Calculated properties

compound  space group  system  theory  remark  result  observed
Cs2Sb2Al2O7  P-3m1  -  DFT-HSE06  -  computed smallest valence-to-conduction band gap at the same k-point 4.852 eV  -
Mg<sub>4</sub>Pt<sub>2</sub>GaGe  P-6m2, hexagonal  -  DFT-r2SCAN  -  formation energy from the elements -0.7 eV per atom  -
TiAuAl(110)  I4mm, tetragonal  6.2 Å thin film  AM05  -  density of states within about 0.2 eV of the Fermi energy 0.964 states/eV per atom  -
Nb<sub>2</sub>Co  -  thin film exposing the (101) face, thickness ≈ 10 Å, Fe substituted for the outermost Co  DFT-PBEsol  -  average nearest-neighbor distance 2.488 angstrom; vertical distance between the top and bottom atoms 8.083 angstrom; distance from a substituted site to the nearest host atom in the film 2.473 angstrom  -
Rh<sub>5</sub>GaS<sub>8</sub>  I-4m2, tetragonal  neutral vacant Rh site (6-fold site), 28-atom supercell, referenced to the pure elements  DFT-PBEsol  -  E<sub>form</sub> 1.4 eV  -
I  Cmcm  Te substituting for I (site 2 of 2), 1 in 32  r2SCAN+D3(BJ)  -  computed largest energy gap near the Fermi level 0.921 eV; computed ε(lowest unoccupied) − ε(highest occupied) 0.203 eV  undoped I2 (orthorhombic): band gap = 1.3 eV (approximate value)
zircon gadolinium orthovanadate  -  -  DFT-PBEsol  -  mean atomic volume 14 Å^3/atom  volume = 13.86 Å³/atom (293 K, diffraction)
Ag<sub>2</sub>PdCoF<sub>6</sub>(110)  P-1, triclinic  6.4 Å thin film  HSEsol  -  largest atomic spin magnetic moment 3.215 μ_B  -
Ta<sub>2</sub>Mo(100)  P4/nmm, tetragonal  8.0 Å thin film  DFT (LDA)  doubtful: it includes the strain energy of another functional's geometry  specific surface energy 3.5 J m⁻²  -
ZrI<sub>2</sub>Cl  Amm2, orthorhombic  neutral vacant I site (site 3 of 3), 32-atom host supercell  rVV10  -  density of states within about 0.4 eV of the Fermi energy 0.708 states/eV per atom  -
AuSnBi  F-43m  neutral Bi-on-Au antisite, 24-atom cell  DFT-r2SCAN  -  average outward displacement of the defect's nearest neighbors 0.178 angstrom; max. displacement of host atoms 0.184 angstrom  -
Al<sub>3</sub>B<sub>2</sub>As<sub>5</sub>(11-20)  R3m, rhombohedral  5.6 Å thin film  rev-vdW-DF2  doubtful: it includes the strain energy of another functional's geometry  specific surface energy 0.7 J m⁻²  -